Simulation summary

Calculations on Li2TaNbO6 in R3 (R3 order with 77% unlike pairs) with HSE06@PBE yield a calculated band gap of 5.05 eV. Calculations on a two-dimensional crystal of ordered GeTe0.5Se0.5 (uniaxial strain ε_xx = +1%, x ∥ shortest lattice vector) with HSE06@PBE yield a calculated band gap of 1.19 eV. With DFT (PBE), we obtain for BaF2 in Fm-3m (on the lattice of SrF2) a calculated band gap of 7.52 eV. When unstrained BaF2 (fluorite, Fm-3m) is measured, the band gap is 10.59 eV (low temperature). With HSE06@PBE, we obtain for a sheet of ZrNCl (-2.4% biaxial strain in its plane) a calculated band gap of 3.40 eV. Calculations on WMoSTe3 in P3m1 (+1.2% biaxial strain in the (0001) plane) with GW (G0W0 from PBE) (remark: doubtful: the step to a band edge, which was taken from another method's bands, may not hold here) yield a calculated band gap of 0.54 eV. Calculations on HfZrTi2O8 (hafnium zirconium titanium oxide) in C222 (+1.5% (001) biaxial strain, out-of-plane dimension fixed) with B3LYP yield a calculated band gap of 3.99 eV. With DFT (PBE), we obtain for ferberite (FeWO4) in P2/c (uniaxial [001] strain of +1.6%) a calculated band gap of 0.00 eV. Calculations on Ga4PAs2Sb in Pm (biaxial ε_∥ = -2.4%, (001) plane) with PBEsol+D3(BJ) yield a calculated band gap of 0.00 eV. Calculations on pyrite-type GeO2 with PBE0@PBE yield a calculated band gap of 3.44 eV. As measured, GeO2 (amorphous) has an optical gap of 5.6 eV (absorption edge, fused glass). With PBE+D3, we obtain for ordered Mg0.5Zn0.5O in P3m1 (P3m1-ordered, unlike-pair fraction 33%) a calculated band gap of 1.68 eV. In the lab, Mg0.5Zn0.5O (alloy) shows a band gap of 4.5 eV (film, metastable solid solution). Calculations on ordered Sc0.5Ga0.5N in P3m1 with GW (G0W0 from PBE) yield a calculated band gap of 3.09 eV. With DFT (PBEsol), we obtain for Y2FeO4 (yttrium iron oxide) in I4/mmm (at 4 gigapascals) a calculated band gap of 0.00 eV. With DFT (PBE), we obtain for Y2GaAlO6 in P-6m2 a calculated band gap of 2.84 eV. Calculations on anatase (TiO2) (same cell size and shape as NbO2) with DFT (PBEsol) yield a calculated band gap of 1.65 eV. When unstrained TiO2 (anatase, I41/amd) is measured, the band gap is 3.2 eV. Calculations on HfSi3O8 in P3 (at 1.5 gigapascals) with HSE06 hybrid DFT yield a calculated band gap of 6.83 eV. Calculations on wurtzite GaAs in P63mc (-2.4% uniaxial strain along [1-100]) with r2SCAN meta-GGA yield a calculated band gap of 0.90 eV. Experiment gives unstrained GaAs (phase not stated) a band gap of 1.43 eV (E0 gap).